At the HSE06 level, CaCu4As2 (space group P4_2/mnm, tetragonal) shows a density of states N(E) averaged over approximately EF ± 0.4 eV of 0.120 states/eV per atom.
At the r2SCAN level, AgGaOS(001) surface (space group P2_1/c, monoclinic) (5.8 Å film) (remark: doubtful: it includes the strain energy of another functional's geometry) shows a surface energy of 0.53 J/m².
According to PBEsol, Ge replacing In in UNi4In (space group F-43m, cubic) (1 in 4) (remark: doubtful) has a spin polarization ratio near the Fermi energy of 33.03 % and a total spin moment per cell of 2.303 Bohr magnetons.
At the r2SCAN+SOC level, the (101) surface of Mg2Au3Bi (space group P4/mmm) (15.8 Å film) shows a workfunction of 3.87 eV.
At the r2SCAN+D3(BJ) level, NbS2 (space group Cm, monoclinic) shows a compression modulus of 53 GPa. Measurements on NbS2 (3-layer polytype, R3m) find a bulk modulus of 57 GPa (powder X-ray diffraction in a diamond anvil cell to 14 GPa).
At the PBEsol level, La replacing Y in Y2Zn2In (space group P4/mbm, tetragonal) (1 in 12) shows a substitution energy of 0.34 eV.
At the HSE06 level, LiAuS2 (space group C2/m, monoclinic) shows a computed bandgap of 0.67 eV.
According to r2SCAN-L, a neutral missing Se atom (site 3 of 7) in ordered HfTaSe3.5Te0.5 (space group Pm, monoclinic) (24-atom cell, from the pure elements) (remark: doubtful: it includes the strain energy of another functional's geometry) has a formation energy E_f of 2.17 eV.
At the LDA level, Ti4Al3 (space group Cmmm) shows a density of states N(E) averaged over approximately EF ± 0.4 eV of 0.696 states/eV per atom.
At the HSE06 level, Ba2Mn3As2O2 (space group I4/mmm, tetragonal) (remark: not the ground state) shows a computed bandgap of 0.00 eV.
According to r2SCAN+SOC, PdAuIn(11-20) surface (space group R-3m, rhombohedral) (8.8 Å film) has a density of states N(E) averaged over approximately EF ± 0.2 eV of 0.327 states/eV per atom.
According to LDA, a neutral missing Ag atom (site 2 of 3) in Ag5F6 (space group C2/m, monoclinic) (33-atom cell) has a density of states N(E) averaged over approximately EF ± 0.4 eV of 0.493 states/eV per atom.
At the PBEsol level, a neutral Cd vacancy in CdZn3Se2Te2 (space group Pmm2) (32-atom cell) (remark: doubtful) shows a computed HOMO-LUMO energy gap ΔEHL of 0.000 eV.
According to PET-OMAD-S (machine-learned potential), ordered Sr0.5Ca0.5ZnSn (space group P3m1, trigonal) has a cell volume per atom of 24.2 Å3/atom.
At the HSE06 level, Ag7Cu (space group P4/mmm, tetragonal) (remark: doubtful: it includes the strain energy of another functional's geometry) shows a ΔHf of 0.02 eV per atom.
At the LDA level, CsTlF2(001) surface (space group C2/m, monoclinic) (5.4 Å film) shows a conduction band minimum below the vacuum level of 1.80 eV.
According to HSE06, Cs2Rb2AgAuP2 (space group C2, monoclinic) has a computed bandgap of 1.65 eV.
According to r2SCAN, V8Mo3 (space group C2/m, monoclinic) has a density of states N(E) averaged over approximately EF ± 0.4 eV of 1.159 states/eV per atom.
At the PBEsol level, YAuBi2(101) surface (space group P4/nmm, tetragonal) (8.3 Å film) shows a computed bandgap of 0.00 eV.
At the vdW-DF3-opt1 level, ordered Mg0.5Zn0.5Pd(110) surface (space group P4/mmm, tetragonal) (4.2 Å film) (remark: doubtful) shows a density of states N(E) averaged over approximately EF ± 0.2 eV of 0.518 states/eV per atom.
According to HISS, P substituting for O (site 1 of 3) in a sheet of SnI2O6F2 (1 in 18) (remark: doubtful) has a conduction band minimum below the vacuum level of 4.21 eV.
According to HSE06, RuIr3 (space group Pm-3m, cubic) has a density of states N(E) averaged over approximately EF ± 0.2 eV of 0.713 states/eV per atom and an average electron speed at the Fermi level of 8.197 10⁵ m/s.
At the HSE12s level, La2Ir3Hg (space group R-3m, rhombohedral) shows a density of states N(E) averaged over approximately EF ± 0.4 eV of 0.554 states/eV per atom.
At the PBE0 level, Ga8AlInAs2P8 (space group C2) shows a computed bandgap of 2.78 eV.
According to HSE06, MgCd2STe2(11-20) surface (space group P3m1, trigonal) (6.6 Å film) has a surface energy of 0.29 J/m².
At the PBEsol level, MnFeCoPt (space group P4mm, tetragonal) shows a ΔHf of 0.01 eV per atom.
At the r2SCAN level, Li replacing Cu (site 3 of 3) in Sr2Cu4AlGe3 (space group C222, orthorhombic) (1 in 12) shows an a-axis length of 5.967 angstrom, a b of 5.952 angstrom, a c lattice constant of 10.45 angstrom, an average bond length at the dopant site (5 nearest neighbors) of 2.642 angstrom and a relative change in volume per atom of 1.118 %.
At the HSE06 level, MgInBr3(010) surface (space group Pnma, orthorhombic) (7.8 Å film) shows a surface energy of 0.11 J/m².
According to PBEsol, TbFe2Si2 (space group I4/mmm, tetragonal) (remark: not the ground state) has an a-axis length of 3.905 angstrom and a c lattice constant of 9.400 angstrom. In experiments on TbFe2Si2 (I4/mmm), a = 3.921, c = 9.953 Å (ThCr2Si2 type).
According to rVV10, Sb2Se3 (space group P2_1/c, monoclinic) has an orientationally averaged effective hole mass (harmonic average) of 0.498 m_0.
At the PET-OMat-S (machine-learned potential) level, neutral Rh on the Co site (site 1 of 2) in RhCo2Ni3Al6 (space group Amm2, orthorhombic) (24-atom cell, from the pure elements) shows a formation energy E_f of -0.84 eV.
At the HSE06 level, CuPtSb(110) surface (space group F-43m, cubic) (8.6 Å film) shows a computed bandgap of 0.00 eV.